crystal & space group & case & lab value & theory & mean atomic volume [A^3/atom] \\
\hline
potassium cadmium antimonide KCdSb & P4/nmm, #129 & -1% biaxial strain parallel to (001) & - & DFT-r2SCAN & 31.8 \\
ordered MoS0.5Se1.5 & P-3m1, #164 & -0.75% biaxial strain parallel to (0001) & - & PBE+D3(BJ) & 18.9 \\
intermetallic MoRu & R-3m, #166 & - & - & DFT-r2SCAN & 14.6 \\
ordered Ga0.6Al0.4Sb & Imm2, #44 & - & - & PET-OMAD-S (machine-learned potential) & 28.8 \\
bismuth-IV & Cmce, #64 & - & Bi (R-3m): volume = 35.07 Å³/atom (78 K, diffraction) & DFT-PBEsol & 30.9 \\
AlYIn2O6 & P3m1 & at 9 GPa & - & PET-OMat-S (machine-learned potential) & 11.6 \\
NiCo2TiAl2 & P-4m2 & - & - & DFT-PBEsol & 14.3 \\
GaSbP6 & R3m, #160 & - & - & DFT-PBEsol & 18.7 \\